| Crystal | Symmetry | Functional | Volume [Å³ per atom] | experimental value |
|---|---|---|---|---|
| PaMnH5 | Immm, #71 | DFT (r2SCAN) | 7.7 | - |
| C6H4O2N2 | P-1, #2 | r2SCAN+rVV10 | 10.0 | volume 10.42 Å³/atom (100 K, diffraction) |
| BaBi2F8 | C2/m, #12 | DFT (r2SCAN) | 15.2 | - |
| TiNbFeCo | F-43m, #216 | DFT (r2SCAN) | 13.9 | - |
| SrPd3P2 | C2/m, #12 | DFT (r2SCAN) | 17.4 | - |
| Sr2Ag12In5 | R-3m, #166 | DFT (r2SCAN) | 21.4 | - |
| CePu4O10 | I4/mmm, #139 | r2SCAN+U | 13.2 | - |
| K2CaZr3O8 | R3m, #160 | DFT (r2SCAN) | 17.2 | - |
| Y5Ir4Au | P4/mmm | DFT (r2SCAN) | 20.6 | - |
| ScZrFeRu | F-43m, #216 | DFT (r2SCAN) | 16.1 | - |
| SrNiPd2In4 | R-3m, #166 | DFT (r2SCAN) | 21.8 | - |
| Pb2SmAl3O8 | Pn-3m, #224 | DFT (r2SCAN) | 15.3 | volume 15.22 Å³/atom (diffraction) |
| MnRhAs | P4/nmm | DFT (r2SCAN) | 14.0 | MnRhAs (P-62m): volume 15.02 Å³/atom (diffraction) |
| Ca4Au2Bi5 | P2/m, #10 | r2SCAN+rVV10 | 27.9 | - |
| BaPdPtAs2 | I4/mmm, #139 | DFT (r2SCAN) | 21.1 | - |
| K3AgF4 | I4/mmm, #139 | DFT (r2SCAN) | 17.7 | - |